Calculated properties

We ran PBEsol on Sc2InO (R-3m) and found that its θD^el is 467.7 K.
We ran PBEsol on RbBaSb (F-43m) (remark: doubtful) and found that its harmonic mean of the directional hole effective masses is 1.003 m₀.
When Rb2KTlBr4 (P2/m) is calculated with LDA, the lowest ω_opt(Γ) (< 0 if imaginary) is 27.42 cm⁻¹, the average high-frequency dielectric constant is 3.265 and the zero-frequency electronic refractive index (directional average) is 1.807.
We ran PBEsol on ordered SrNiSi0.5Ge2.5 (Amm2) and found that its bulk modulus K is 88 GPa.
When Sc3CoPt2 (P4/mmm) is calculated with PBEsol, the net magnetization is 0.09 μB per atom.
We ran HSE06+BSE on GaAl2N3 (I-4m2) (-4.5% uniaxial strain along [001], other dimensions held) and found that its real part of the complex refractive index at 589 nm with excitonic effects is 2.280. Experiment gives GaAl2N3 (alloy, P63mc) a refractive index of 2.211 (film, along c, prism coupling at 632.8 nm).
We ran PBEsol on RuIr7 (Fm-3m) and found that its V/N is 13.9 Å³/atom.
We ran PBEsol on W2N (P6_3/mmc) and found that its lowest ω_opt(Γ) (< 0 if imaginary) is 44.19 cm⁻¹.
When Bi2O3 (P-421c) is calculated with r²SCAN, the static εr is 34.2. Experiment gives Bi2O3 (P21/c) a static permittivity of 18.2 (298 K, at 2 MHz).
We ran PBEsol on YNiMnZn (R3m) and found that its net magnetization is 0.77 μB per atom.
When ordered HfPtZn0.5Hg0.5 (C2/m) is calculated with r²SCAN, the calculated E_gap is 0.00 eV.
We ran PBEsol on Si2CGe (Pmm2) (-2.25% uniaxial strain along [010], other dimensions held) and found that its calculated E_gap is 0.00 eV.